Simulation summary

Crystal  Symmetry  expt.  Method  Volume [Å³ per atom]
BaLiSb  Pnma, orthorhombic  BaLiSb (P63/mmc): volume = 31.22 Å³/atom (293 K, diffraction)  DFT (PBE)  31
rocksalt zinc sulfide  Fm-3m, cubic  ZnS (10-layer polytype, P63mc): volume = 19.76 Å³/atom (diffraction)  hybrid DFT (HSE06)  16
LiMnO6P  P42/m, tetragonal  -  r²SCAN+U  10
MoFeF6  R-3, rhombohedral  -  r²SCAN+rVV10  13
Bi2HfO4Br2  I4/mmm  -  r²SCANh  18
TaSr2O4  I4/mmm, tetragonal  -  DFT (r2SCAN)  15
Cs4Fe3F13  P2/m  -  r²SCAN+U  18
TiAlCsO4  F-43m, cubic  -  DFT (r2SCAN)  20
MnSrSbAs  I4/mmm, tetragonal  -  DFT (r2SCAN)  26
Tl5Te2Br  I4/mcm, tetragonal  -  r²SCAN+rVV10  33
CrCsH2  I-42d, tetragonal  -  r²SCAN+rVV10  19
Hf3Sc2Bi2S12  C2/m, monoclinic  -  r²SCAN+rVV10  24
Au4P2S6  P-1  -  DFT (PBE)  29
NiY  Cmcm, orthorhombic  NiY (Pnma): volume = 20.34 Å³/atom (diffraction)  DFT (r2SCAN)  20
Ni5LaSi3  Cmcm, orthorhombic  -  DFT (r2SCAN)  14
Sn2K2O3  I213, cubic  Sn2K2O3 (R-3m): volume = 21.28 Å³/atom (diffraction)  DFT (PBE)  22
IrTaBa2Se6  Pnnm, orthorhombic  -  r²SCAN+rVV10  26
Cu2GdI5  C2, monoclinic  -  DFT (r2SCAN)  36
Cd2AgPd  P4/mmm, tetragonal  -  DFT (r2SCAN)  18
chlorine trifluoride oxide (ClOF3)  Cm, monoclinic  -  r²SCAN+rVV10  14
Mg2NBr  P-3m1, trigonal  -  DFT (r2SCAN)  19
Ta7Fe4Si2C7  I4/mmm  -  DFT (r2SCAN)  11
Al8Mn4Zr  I4/mmm, tetragonal  -  DFT (r2SCAN)  15
OsTeSe  P213  -  DFT (r2SCAN)  20
WTe2  Pmn21  -  r²SCAN+rVV10  26
HgNa2GeSe4  I-4, tetragonal  -  DFT (r2SCAN)  29
VFe3O6  C2/m, monoclinic  -  r²SCAN+U  11
CdLiCsTe2  P42/mmc, tetragonal  -  r²SCAN+rVV10  33
VAgK2Se4  Fddd, orthorhombic  -  r²SCAN+rVV10  42
V2O5H3  Cm, monoclinic  -  DFT (r2SCAN)  9
SnNi2Y6  Immm, orthorhombic  -  DFT (r2SCAN)  26
Ga2Ni21B6  Fm-3m, cubic  -  DFT (r2SCAN)  10